Calculated properties

[r2SCAN meta-GGA] MgSnO3 (space group Cmcm, No. 63): calculated bandgap energy = 2.82 eV; vs observed: MgSnO3 (phase not stated): optical gap = 3.38 eV (film, direct allowed, spray-deposited from 1:1 Mg:Sn solution, annealed at 500 C, Tauc plot)
[r2SCAN meta-GGA] TiAl7 (space group Fm-3m): calculated bandgap energy = 0.00 eV
[mTASK] WP2 (space group Cmc21, No. 36): calculated bandgap energy = 0.00 eV; vs observed: band gap = 0 eV (a metal, no gap)
[HSE06 hybrid DFT] YO (space group P63/mmc): calculated bandgap energy = 0.00 eV
[GW (G0W0@r2SCAN)] Al4C2SSe (space group I-4, No. 82), shear strain of +5.4% between the [100] and [001] directions: calculated bandgap energy = 2.29 eV
[DD-r2SCANH] NaAg2ScCl6 (space group R-3), +1% uniaxial strain along [1-100] (remark: doubtful: differences from other cells or methods may come from unequal k-meshes, smearings or other settings): calculated bandgap energy = 6.02 eV
[PBEsol+DMFT] Ca2NiPd (space group Fm-3m, No. 225): calculated bandgap energy = 0.00 eV
[HSE06 hybrid DFT] LaYPt2 (space group Amm2, No. 38), +1.6% (001) biaxial strain, out-of-plane dimension fixed: calculated bandgap energy = 0.00 eV
[TM] tetragonal YNbO4: calculated bandgap energy = 3.95 eV; vs observed: YNbO4 (C2/c): band gap = 4.4 eV (transmittance)
[HSE06 hybrid DFT] ilmenite MgTiO3: calculated bandgap energy = 5.37 eV; vs observed: band gap = 3.7 eV (298 K)
[SCAN+rVV10] CuAuCdGeTe4 (space group I-4, No. 82), constrained to the CuAuCdSiTe4 lattice: calculated bandgap energy = 0.00 eV
[r2SCAN meta-GGA] Fe3MnB2 (space group Fmm2): calculated bandgap energy = 0.00 eV